Computed values

Task: estimate the LDA result for ZrSSe (P3m1).
Answer: atomic volume 22.3 Å3/atom

Q: What does PBE give for B1 ScN?
A: The atomic volume is 11.5 Å3/atom.
Experimentally, it has a volume of 10.94 Å³/atom (diffraction).

Task: estimate the HSE06@PBE result for ordered AlP<sub>0.75</sub>As<sub>0.25</sub> (Amm2).
Answer: calculated bandgap 2.07 eV

Q: What does r2SCAN give for a free-standing 2D crystal of GeBiSbS<sub>4</sub> (remark: doubtful)?
A: The E<sub>vac</sub> − E<sub>CBM</sub> is 6.00 eV.

Task: estimate the PBE+D3 result for elpasolite AlNaK<sub>2</sub>F<sub>6</sub> (under biaxial strain of +1.5% in the (111) plane) (remark: doubtful).
Answer: hole eff. mass (directional harmonic avg.) 4.090 mₑ

Task: estimate the WC result for AgAsS (Pnma).
Answer: atomic volume 23.2 Å3/atom

Task: estimate the PBE0@PBE result for ordered In<sub>0.5</sub>Ga<sub>0.5</sub>P<sub>0.5</sub>As<sub>0.5</sub> (P3m1) (under biaxial strain of +1% in the (11-20) plane).
Answer: calculated bandgap 1.60 eV

Q: What does MACE-MPA-0 (machine-learned potential) give for CoIrGe<sub>2</sub> (P2<sub>1</sub>)?
A: The E<sub>f</sub> is -0.19 eV per atom.